DFT results

[DFT (r2SCAN)] LiAlTi₂O₆ [R3]: compression modulus = 181 GPa
[r2SCAN+rVV10] BaBi₂ [Cmcm]: magnetization M = 0.0 μB per atom
[DFT (r2SCAN)] LaNiGa₂ [Cmcm]: bulk resistivity at room temperature = 29 uOhm cm
[hybrid DFT (HSE06)] Hf₃O₃N₂ [R3̄m]: theoretical Eg = 3.8 eV
[hybrid DFT (HSE06)] GaSbTe [R-3m]: theoretical Eg = 0.2 eV
[DFT (r2SCAN)] LiCoBeSi [F-43m]: modulus of rigidity (G) = 74 GPa, elastic modulus (E) = 190 GPa
[DFT (r2SCAN)] Ge₄NbWN₈ [Pmma]: ΔR between polarizations at 555 nm = 8 points
[DFT (r2SCAN)] Sc₂Be₃Zn [P6₃/mmc]: calculated density = 3.66 g cm⁻³, formation energy with respect to competing phases = 104 meV atom⁻¹, crystal binding energy relative to isolated atoms = 3.65 eV atom⁻¹, density of states at the Fermi level = 0.57 per eV per atom
[r2SCAN, of the electrons alone, at long wavelengths] ZrO(SeO₃) [P2₁2₁2₁]: birefringence magnitude = 0.044, refractive index = 1.906
[r2SCAN+rVV10] AlSeBr [P6₃mc]: formation energy = -1.1 eV atom⁻¹
[r2SCAN+rVV10] InSbS₃ [P2₁/m]: compression modulus = 19 GPa
[hybrid DFT (HSE06)] antimony(III) selenide (Sb₂Se₃) [P2₁/m]: theoretical Eg = 0.7 eV; vs expt.: Sb2Se3 (phase not stated): band gap 1.2 eV (direct, approximate value)
[r2SCAN with spin-orbit coupling] Cd₄Sb₄AsP₃ [C2], temperature: 600, doping: 19: conductivity effective mass m*c for 10¹⁹ cm⁻³ n-type doping at 600 K = 0.69 m₀, (S²σ)_max for electron doping (CRTA, τ = 10 fs, T = 600 K) = 18.9 μW/(cm K²), maximum n-type power factor along the best axis at 600 K (τ = 10 fs) = 27.0 μW/(cm K²), hole conductivity effective mass at 600 K and a carrier concentration of 10¹⁹ cm⁻³ = 0.53 m₀, (S²σ)_max for hole doping (CRTA, τ = 10 fs, T = 600 K) = 12.4 μW/(cm K²), peak thermoelectric power factor (PF) for holes along the most favourable axis at 600 K with a constant relaxation time of 10 fs = 15.0 μW/(cm K²)
[DFT (r2SCAN)] lithium fluoride (LiF) [P6₃/mmc]: ion-clamped dielectric constant (r²SCAN) = 1.86; vs expt.: LiF (cubic, Fm-3m): electronic permittivity 1.9
[DFT (r2SCAN)] BaW₆Br₃Cl₁₁ [P31c]: average volume per atom = 29 Å³ per atom
[DFT (r2SCAN)] Ba8Be24O31 [C2]: calculated density = 4.36 g cm⁻³, formation energy with respect to competing phases = 37 meV atom⁻¹, crystal binding energy relative to isolated atoms = 5.98 eV atom⁻¹
[r2SCAN+rVV10] LiBeAl₃(NO₂)F₁₃ [R3m]: calculated density = 1.89 g cm⁻³, formation energy with respect to competing phases = 63 meV atom⁻¹, crystal binding energy relative to isolated atoms = 4.93 eV atom⁻¹
[DFT (r2SCAN)] Ti₂VWC₄ [I4̄m2]: calculated density = 7.98 g cm⁻³, formation energy with respect to competing phases = 63 meV atom⁻¹, crystal binding energy relative to isolated atoms = 7.20 eV atom⁻¹, density of states at the Fermi level = 0.35 per eV per atom
[DFT (r2SCAN)] Fe6Si6H [P21]: highest magnetic moment on any atom = 1.47 Bohr magnetons, magnetic polarization J = 0.45 T, absolute value of the spin polarization at EF = 42 %, min(E_non-FM) − EFM = 8 meV per magnetic atom
[r2SCAN+rVV10] Cs₂AgNbTe₄ [P1̄]: compression modulus = 17 GPa
[hybrid DFT (HSE06)] type-I clathrate elemental tin: average volume per atom = 40 Å³ per atom; vs expt.: Sn (I41/amd): volume 27.05 Å³/atom (diffraction)
[r2SCAN+rVV10] ordered BeSe₀.₈S₀.₂ [R3m]: formation energy = -1.0 eV atom⁻¹
[DFT (r2SCAN)] nickel monosulfide (NiS) [Fm3̄m]: modulus of rigidity (G) = 71 GPa, elastic modulus (E) = 175 GPa
[r2SCAN+rVV10] SnNbS2 [P63/mmc], (0001) surface: E_surf = 0.6 J/m^2
[a device simulation on DFT inputs] PbSn3O8 [P2], wavelength: 355, thickness: 2000, diameter: 50, bias: 3, gap: HSE06, bands: semilocal, hole mobility: 12.7 (remark: with an input set by hand): hole mobility in the photodiode = 12.7 cm²/(V s)
[perturbation theory (r2SCAN)] ScInSe₂ [R3̄m], temperature: 600, bands: hse06, carriers: electrons, doping: 19: ion-clamped dielectric constant passed to AMSET = 10.8
[DFT (r2SCAN)] Heusler Co₂ZrSn: compression modulus = 162 GPa
[DFT (r2SCAN)] Y₂AlGe₂ [Immm]: formation energy = -0.8 eV atom⁻¹
[r2SCAN, without spin-orbit coupling, over all directions] K₄TeO₅ [I4]: electron effective mass m* = 0.63 m₀
[r2SCAN+rVV10] mercury indium selenide (HgIn₂Se₄) [P4̄2m], (001) surface plane: ionisation energy = 5.5 eV
[DFT (r2SCAN)] In₂GaAlP₄ [I4̄2m]: modulus of rigidity (G) = 43 GPa, elastic modulus (E) = 108 GPa
[r2SCAN+U] Cs2TlCuO2 [C2/c]: formation energy = -1.1 eV atom⁻¹